First-principles data

Formula & Symmetry & System & experimental value & Theory & Remark & Result \\
\hline
Zn and Mo co-doped wurtzite GaN (6.25% and 2.08% of cation sites, respectively) & - & zero stress, one Ga$_{44}$Zn$_3$MoN$_{48}$ SQS supercell, coherent switching path through the planar layered-hexagonal structure & - & r²SCAN & not checked against measurements & polarization reversal barrier 434.6 meV per formula unit; energy difference between the reversed and initial states at fixed dopant positions -3.6 meV per formula unit; spontaneous polarisation along c, taken as half the switched charge 132.6 μC/cm2 \\
aqueous SiF$_3$-OPO(OH)$_2$ + H2O reaction (Si–O cleavage, cluster model of phosphosilicate glass) & - & microsolvated by 3 additional waters, in pure water, associative channel & - & LC-ωPBE-D3(BJ)/SMD//B3LYP-D4 & this method missed its lab check & overall free-energy barrier ΔG‡ (25 °C, largest climb from the reactants or any earlier minimum) 24.1 kJ mol⁻¹; log10 of the reaction rate per bond in 1/s from the Eyring equation for pure water at 25 °C 8.6 \\
epsilon-dititanium nitride & P4$_2$/mnm & - & formation enthalpy -397.4 kJ/mol (handbook value quoted as experimental) & optB88-vdW//rev-vdW-DF2 & not checked against measurements & enthalpy of formation -1.44 eV/atom \\
initially bare Pt(111), after adsorbing 7.5 Cl per nm² & - & reaction Cl(g) → Cl(surface), 0.80 nm² cell & - & rev-vdW-DF2//r2SCAN+rVV10 & r2SCAN+rVV10 missed its lab check; r2SCAN+rVV10's magnetism here may be an artefact & mean energy of reaction for building up this coverage from zero -2.70 eV \\
gas-phase reaction HfCpCl3 + cyclo[OSiH2OSiH2] → Hf(OSiH2OSiH2Cl)CpCl2 & - & second reactant: a molecular model of a siloxane ring of two Si; surface modeled: silica & - & ωB97M-V//ωB97X-D3(BJ) & not checked against measurements & enthalpy barrier at 298 K with respect to the free reactants on the singlet potential energy surface -41.5 kJ mol⁻¹ \\
amorphous Al2O3 with 7.2 OH per nm² & - & reaction C4H12NOSi* + H2 → C4H13NOSi + H* at a full inhibitor layer of bis(dimethylamino)dimethylsilane (bound by SiMe2(NMe2)2 + H* → SiC4H12N* + C2H7N; 1.8 per nm²), 1.11 nm² cell & - & rev-vdW-DF2//r2SCAN+rVV10 & r2SCAN+rVV10 missed its lab check on layers' densities and losses; one patch of a glass that a learned potential made; the slab has a lower form & reaction energy from the separated reactants to the adsorbed products 1.80 eV; E(separated products) − E(separated reactants) 2.23 eV; desorption energy of the gaseous by-product 0.43 eV \\
dried amorphous SiO2, with strained, exposed Si and 1.4 free OH per nm² & - & inhibitor layer of aniline (bound by aniline → C6H6N* + H*, opening a bond of the surface), 1.45 nm² cell & - & rev-vdW-DF2//r2SCAN+rVV10 & r2SCAN+rVV10 missed its lab check on layers' densities and losses; one patch of a glass that a learned potential made; sensitive to the site; the slab has a lower form & reaction energy per additional molecule on increasing the coverage from 0 to 0.7 nm⁻² -2.34 eV \\
gaseous MoF4Cl & - & name: chlorotetrafluoromolybdenum & - & ωB97M-V//ωB97X-D3(BJ) & not checked against measurements & vertical ionization energy 10.30 eV; AIE 9.94 eV; vertical electron affinity (VEA) 2.73 eV; adiabatic electron affinity (EA_a) 3.70 eV; vertical electron detachment energy of the anion 4.26 eV \\
gas-phase dissociation CoMe(CO) → Co(CO) + CH3 & - & - & - & CCSD(T)//ωB97X-D3(BJ) & not checked against measurements & bond strength (BDE, 0 K) 2.81 eV \\
(001)-oriented tetragonal SrTiO$_3$ with a clean TiO$_2$-terminated surface & - & etch step NF3(g) → F (on 1 Ti) + NF2 (on 1 Ti), where the NF2 is held only through its F, with no bond from its N to the surface (NF3 breaking its N-F bond), 1.21 nm² surface cell & - & transition-state theory on r2SCAN+rVV10 & not checked against measurements & log10(rate/s⁻¹) per free site, from the gas at 1 Torr and 25 °C 3.4; log10(rate/s⁻¹) per free site, from the gas at 1 Torr and 250 °C 3.1; log10(rate/s⁻¹) per free site, from the gas at 1 Torr and 600 °C 3.1; log10 k$_{ads}$→TS (s⁻¹) at 25 °C, adsorbed state as reactant 7.5; log10 k$_{ads}$→TS (s⁻¹) at 250 °C, adsorbed state as reactant 10.1; log10 k$_{ads}$→TS (s⁻¹) at 600 °C, adsorbed state as reactant 11.5 \\
the reaction cyclo[C(CHCH3)CCHCHCH]* → cyclo[C(CHCH2)CCHCHCH]* + H* on Ru(10-15) & - & - & - & harmonic transition-state theory on optB88-vdW//rev-vdW-DF2 & the same calculation in rev-vdW-DF2 missed its lab check on barriers & log10 of the forward rate coefficient in s⁻¹ at 200 °C 8.7; log10 of the forward rate coefficient in s⁻¹ at 300 °C 9.4; log10 of the forward rate coefficient in s⁻¹ at 400 °C 9.9; log10 of the reverse rate constant in s⁻¹ at 300 °C, per site at unit coverages 3.9 \\
CHCHCO adsorbed on the Ni(111) surface & - & - & - & rev-vdW-DF2 & - & q$_{Bader}$(ads) -0.81 e; work function shift on adsorption at 1 adsorbate per 0.85 nm² -0.29 eV; ω$_{max}$ of the adsorbate (harmonic) 3009 cm-1 \\
diamond cubic elemental silicon & - & Ag$_{i}$, q = +1, without phonon-carrier scattering & - & r2SCAN + T-matrix and Boltzmann transport & this method missed its lab check on dopants that give free carriers; rough, as it's largely extrapolated to long waves & k$_L$ (300 K, defect conc. 1e21 cm⁻³) 19.7 W m-1 K-1 \\
pseudomorphic Os on bare MgO(100) & - & - & - & r2SCAN+rVV10 & - & coherency strain relative to bcc (100) with the same volume per atom (tensile positive) -2.1 % \\
NH$_2$/NH-terminated a-Si$_3$N$_4$ (4.3 NH$_2$ nm⁻², 4.3 NH nm⁻²) & - & C atom (in C5HF6O2, which has no bond to the surface; bonded to O and 2 C; one of 2 alike) of reacted hexafluoroacetylacetone (enol) (split into C5HF6O2 (with no bond to the surface) and H (on N)), θ = 0.86 nm⁻² & - & r2SCAN on r2SCAN+rVV10 geometries & one small patch, and a learned potential made the glass; the surface is metastable, as it has a lower form; other products may be lower & Bader charge on C in the ground state 0.93 e \\
oxygen vacancy in amorphous InGaZnO$_4$ (cooling rate 270 K/ps) & - & structure 6, 168 atoms per cell & - & r²SCAN & a learned potential made the glass; not checked against measurements & long-range migration barrier from the lowest-energy site, charge state +2 1.33 eV \\
non-crystalline In–Ga–Zn oxide with [In]:[Ga]:[Zn] = 5:1:3 & - & 11 O atoms (those within 4 Å of the defect) at interstitial H (charge -1; as H on metal; nearest metals Zn at 1.7 Å, In at 2.0 Å, In at 3.0 Å, Zn at 3.1 Å and In at 3.5 Å) & - & r²SCAN & not checked against measurements; a learned potential made the glass; usually not the lowest form at this charge; without the cell's charged background, about 0.2 eV higher per unit of positive charge & average O 1s XPS binding-energy shift (initial-state approximation, referenced to the same atoms without the defect) -0.19 eV \\
the gas-phase dissociative ionization e⁻ + SiMe2(OMe)2 → SiMe(OMe)2 + CH3⁺ + 2 e⁻ & - & - & - & PBE0-D3(BJ)//ωB97X-D3(BJ) & not checked against measurements & thermochemical onset at 0 K 13.91 eV \\
O-vacancy defect with NH added, near the a-Al$_2$O$_3$/a-InGaZn$_4$O$_7$ heterointerface & - & within non-crystalline Al$_2$O$_3$, 0.2 Å from interface no. 1 & - & TASK & one site in one model; one charge is only metastable; the passivant doesn't stay bonded at the defect; the same calculation in HSE06 missed its lab check & (0/-1) charge transition level above the VBM of amorphous InGaZn$_4$O$_7$ 4.29 eV \\
the aqueous cleavage of the Hf-O bond of Hf(OH)2F-OHf(OH)3 (a cluster model of HfO2) by H3PO4 & - & 3 further explicit waters, etchant at 1 mol/L, a path on which the metal first binds the new group & - & PBE0-D3(BJ)/SMD//B3LYP-D4 & this method missed its lab check; the change with temperature is unreliable; the metal has fewer neighbors than in many solids, so may react far more easily than its film; the metal may hold too few waters; ωB97M-V's barriers on metals are below measured ones; forms with a further bridge, which can be much lower, were left out & lg(k/s⁻¹) per bond from Eyring theory at 80 °C and c(etchant) = 1 mol/L 2.6; lg(k/s⁻¹) per bond from Eyring theory at 160 °C and c(etchant) = 1 mol/L 4.7 \\
wurtzite ZnO & P63mc & Si on Zn's site, charge +2, atom: Zn with 4 O at 1.94 to 2.14 Å, 3.3 Å from the defect & - & r²SCAN & - & ground-state Bader charge of Zn 1.28 e; change in Zn Bader charge relative to the perfect crystal 0.01 e \\
a 3-atom Au cluster on Al(111) & - & lowest form found, unreacted with the surface & - & r2SCAN+rVV10 & this method missed its lab check & energy released per atom when isolated adatoms aggregate into the cluster (positive if exothermic) 0.14 eV; energy required to detach a single atom from the cluster onto the bare surface as an isolated adatom 0.22 eV; E$_f$/atom, referenced to the bulk metal -0.02 eV; per-atom atomisation energy of the adsorbed cluster into gas-phase atoms, leaving the clean slab 3.83 eV \\
perovskite-structured GdScO$_3$ & - & (001)-oriented film under -2% biaxial strain, space group P21/m & - & r2SCAN+rVV10 & not checked against measurements & average Gd bond length 2.350 angstrom; shortest nearest-neighbour bond length at Gd sites 2.230 angstrom; effective coordination number (ECoN) of Gd 6.1; largest Gd displacement magnitude u$_{max}$ from ideal positions 0.38 angstrom; average Sc bond length 2.077 angstrom; shortest nearest-neighbour bond length at Sc sites 2.044 angstrom \\
the reaction RhCl3* + H* → RhCl2* + HCl* on Rh(111) & - & - & - & RPBE//rev-vdW-DF2 & this method puts whole depositions too far uphill & ΔE$_r$ (each adsorbed species calculated separately) 1.02 eV \\